DFT results

Formula; Symmetry; Case; Method; Volume [Å³/atom]; measured
monoclinic Ag2HfO3; Cm; -; r2SCAN; 15.0; -
ReMnGe2; P21; -; r2SCAN; 14.7; -
orthorhombic K2MnO4 (potassium manganate); Pnma; -; r²SCANh; 16.3; volume = 16.65 Å³/atom (diffraction)
rhombohedral CuSc3O6; R-3; -; r2SCAN; 11.3; -
orthorhombic MgAl2SiO6; Cmcm; -; r2SCAN; 9.4; -
monoclinic NiCo2SnO6; Pc; -; r²SCAN+U+rVV10; 9.8; -
AuVSe3; P21/m; -; r²SCAN+rVV10; 22.1; -
tetragonal PdGa2Te4; I4/m; spin-unpolarized; r²SCAN+rVV10; 29.1; -
Ga2SnVO4; P-1; -; r²SCAN+U+rVV10; 13.0; -
Mn3FePt2; Cmmm; -; r2SCAN; 14.1; -
CaCuO2; P4/mmm; -; HSE06; 11.8; -
cubic ScTi2Mn; F-43m; spin-unpolarized; r2SCAN; 16.2; -